Computed values

| Crystal | Space group | Case | measured | Functional | Remark | Formation energy [eV/atom] |
|---|---|---|---|---|---|---|
| Cd2Ge2PBi2As | P1 | P1 order with 50% unlike pairs | - | DFT-PBEsol | - | 0.1 |
| TiMo5NiPt | Pmm2 | - | - | DFT-r2SCAN | - | -0.1 |
| Ti2MoNi | P4/mmm | - | - | DFT-r2SCAN | - | -0.3 |
| Nb2MoSi2 | P4/mbm | - | - | DFT-r2SCAN | - | -0.6 |
| BeHgSnSe4 | I-4 | - | - | PBEsol+D3(BJ) | - | -0.4 |
| AuSbTe2 | Cmmm | - | - | DFT (LDA) | doubtful: it includes the strain energy of another functional's geometry | 0.0 |
| MgTiP2O8 | C2/m | - | - | MACE-MPA-0 (machine-learned potential) | - | -2.7 |
| ScAlPAs | Cm | - | - | PET-OMat-S+D3(BJ) (machine-learned potential) | - | -0.7 |
| BeZn5Te6 | P3m1 | - | - | DFT-PBEsol | - | -0.4 |
| La3Y2ScO9 | P3m1 | - | - | DFT-HSE06 | - | -3.6 |
| CuPd2In2 | P-3m1 | - | - | DFT-PBEsol | - | -0.3 |
| HfTaAg | P4/nmm | - | - | r2SCAN-L | doubtful: it includes the strain energy of another functional's geometry | 0.0 |
| ScNiCr2O6 | R3 | - | - | MS-PBEl | not the ground state; doubtful: it includes the strain energy of another functional's geometry | -2.1 |
| NaWF6 | Fm-3m | - | NaWF6 (phase not stated): formation enthalpy -2211 kJ/mol (single crystal) | DFT-PBEsol | doubtful: a missing or small moment may come from starting with too little spin, or none | -2.6 |
| Nb2Te9 | C2/c | - | - | SCAN+rVV10 | doubtful: it includes the strain energy of another functional's geometry | -0.3 |
| Ni2CuAl | P4/mmm | - | Ni2CuAl (alloy, Pm-3m): formation enthalpy -0.4032 eV/atom (high-temperature direct reaction calorimetry) | DFT-PBEsol | - | -0.4 |